| formula | space group | experimental value | theory | remark | result |
|---|---|---|---|---|---|
| CuN2P | I-42d, #122 | - | DD-PBE0 | - | calculated band gap E_g 3.19 eV |
| aluminum antimonide | Cmcm, #63 | AlSb (F-43m): formation enthalpy = -50.4 kJ/mol (298 K, tabulated standard enthalpy) | RPA@r2SCAN | doubtful: it includes the strain energy of another functional's geometry | heat of formation -0.06 eV per atom |
| SeZr3 | Cmcm, #63 | - | PBEsol | - | Debye characteristic temperature from elastic data 332.7 K |
| FePTa4 | P4/mcc, #124 | - | PBEsol | doubtful: two programs disagree under PBEsol | RI at 589 nm 4.410; extinction coefficient at 589 nm 3.259; extinction coefficient at 193 nm 2.574 |